DFT results

- ordered Ni$_3$Sn$_{0.25}$Si$_{0.75}$ in P4/mmm: GGA-PBEsol mean atomic volume 10.9 Å³ per atom
- C$_{28}$H$_{30}$O$_2$S$_2$ in P$\bar{1}$, pressurized to 4 GPa: rVV10 (remark: doubtful: the cell isn't fully relaxed) mean atomic volume 7.8 Å³ per atom; vs lab value: C28H30O2S2 (P-1) at ambient pressure: volume 9.95 Å³/atom (293 K, diffraction)
- InFeRuV in F$\bar{4}$3m: LAK (remark: doubtful: a missing or small moment may come from starting with too little spin, or none) mean atomic volume 14.6 Å³ per atom
- HfAgCuRb$_2$Te$_4$ in C222, pressurized to 3 GPa: r²SCAN mean atomic volume 30.4 Å³ per atom
- CuNb2Sb3 in P-4m2: GGA-PBEsol mean atomic volume 19.3 Å³ per atom
- ordered SrHf$_{0.5}$Zr$_{0.5}$F$_6$ in C222: r²SCAN mean atomic volume 13.6 Å³ per atom
- Nb5Cr in P4/mmm: MACE-MPA-0 (machine-learned potential) mean atomic volume 17.1 Å³ per atom
- pyrite-type iridium(IV) selenide: r²SCAN mean atomic volume 18.5 Å³ per atom; vs lab value: IrSe2 (Pnma): volume 19.35 Å³/atom (diffraction)
- Ti5Cr in Cmmm: r²SCAN mean atomic volume 16.2 Å³ per atom
- TlMgSbBr6 in P312, at 0.5 GPa: HSE mean atomic volume 34.8 Å³ per atom
- Au$_2$GeSe$_3$ in Cmc2$_1$: rev-vdW-DF2 mean atomic volume 25.6 Å³ per atom
- HfZr7 in Immm, +2.4% biaxial strain in the (100) plane: r²SCAN mean atomic volume 23.9 Å³ per atom